Computed values

| formula | space group | case | measured | method | remark | result |
|---|---|---|---|---|---|---|
| Ga4Al2P3Sb3 | Pm, no. 6 | - | - | GGA-PBEsol | - | density 4.508 g/cm³; mean distance to the nearest neighbour 2.430 Å; lattice constant a 7.089 Å; lattice constant b 4.090 Å; lattice constant c 10.05 Å; β of the conventional cell 90.05 ° |
| Cd2Mg2S3Se | P3m1, no. 156 | - | - | PBE0 | - | theoretical band gap 3.6 eV |
| NbWSe2Te2 | P3m1, no. 156 | - | - | r²SCAN+rVV10 | doubtful: it includes the strain energy of another functional's geometry | formation energy -0.5 eV per atom |
| LaZn3Si2 | P6/mmm, no. 191 | - | - | PET-MAD-S 1.6 (machine-learned potential) | - | bulk modulus 86 GPa |
| Sn6C | P-31c, no. 163 | - | - | rev-vdW-DF2 | - | formation energy 0.4 eV per atom |
| Ca2MgH4Sb2O10 | P-1 | - | - | GGA-PBEsol | - | mean electron effective mass 0.46 electron masses |
| ordered Mg0.5Zn0.5O | R3m, no. 160 | +0.5% biaxial strain parallel to (0001) | - | MACE-MPA-0 (machine-learned potential) | without LO-TO splitting | highest zone-center phonon frequency 511 cm⁻¹ |
| CaGaN | P4/nmm, no. 129 | +0.8% biaxial strain parallel to (001) | - | GGA-PBEsol | - | theoretical band gap 0.0 eV |
| hexagonal MoP | - | -2.4% strain along the [0001] axis, no transverse cell relaxation | - | LDA | - | lowest optical phonon at the zone centre (negative if imaginary) 434.8 cm⁻¹ |
| As2S3 | - | sheet, +2% uniaxial strain in its plane, at right angles to a shortest lattice vector | - | HSE06@PBE | - | theoretical band gap 3.2 eV |
| 4H-ZnS | P6_3mc, no. 186 | P63mc symmetry prior to optimization | band gap = 3.85 eV (4H) | GGA-PBE | - | theoretical smallest direct gap 2.041 eV |
| Pb2TiRuO6 | Pmm2, no. 25 | +1.6% biaxial strain parallel to (001) | - | vdW-DF-cx | - | largest spin moment on one atom 0.246 μB |
| γ-CuBr | F-43m, no. 216 | [110] axis strained uniaxially by +1.6% | unstrained CuBr (F-43m): volume = 23.03 Å³/atom (diffraction) | GFN1-xTB (tight binding) | - | volume 25 Å³ per atom |
| ordered Ge0.875Si0.125 | P3m1, no. 156 | -2.25% strain along the [11-20] axis, no transverse cell relaxation | - | GFN1-xTB (tight binding) | - | energy relative to the unstrained cell 4.607 meV/atom; uniaxial stress, positive in tension -2.847 GPa |
| Ni4Al3Pt | Im-3m, no. 229 | - | - | PET-OMat-S (machine-learned potential) | - | formation energy -0.6 eV per atom |
| Sn2Ge2SSe3 | Pm, no. 6 | under +1.8% shear between [010] and [001] | - | rev-vdW-DF2 | - | theoretical band gap 0.6 eV |
| CsPbBr2I | Amm2, no. 38 | [100] axis strained uniaxially by +1.5% | - | GGA-PBEsol | - | longest distance from I to its first shell of neighbours 3.159 Å; mean transverse strain -0.240 % |
| ordered W0.5Mo0.5O3 | - | nanosheet, uniaxial Δa/a_0 = +0.5%, with a the shortest lattice vector | - | GGA-PBE | - | lattice constant a 3.733 Å; lattice constant b 3.845 Å; mean distance to the nearest neighbour 1.786 Å; height between the outermost atoms 6.434 Å; shortest distance from O to its first shell of neighbours 1.678 Å; longest distance from O to its first shell of neighbours 2.035 Å |
| CdPbSe2 | P3m1, no. 156 | - | - | GGA-PBEsol | without LO-TO splitting | highest zone-center phonon frequency 179 cm⁻¹ |
| VPtSi | F-43m, no. 216 | - | - | vdW-DF2 | doubtful: it includes the strain energy of another functional's geometry | formation energy -0.3 eV per atom |
| TiNb5N6 | R32 | - | - | PET-MAD-S 1.6 (machine-learned potential) | - | bulk modulus 237 GPa |
| FeNi5 | P-3m1, no. 164 | at a pressure of 4 GPa | - | GGA-PBE | - | change in volume -1.954 % |
| Sn4S2SeTe | Pm, no. 6 | -0.5% biaxial strain parallel to (100) | - | rev-vdW-DF2 | - | volume 28 Å³ per atom |
| ordered SnSe0.5S1.5 | - | nanosheet, strained +1.5% along both in-plane axes | - | r²SCAN | - | ionization potential 6.9 eV |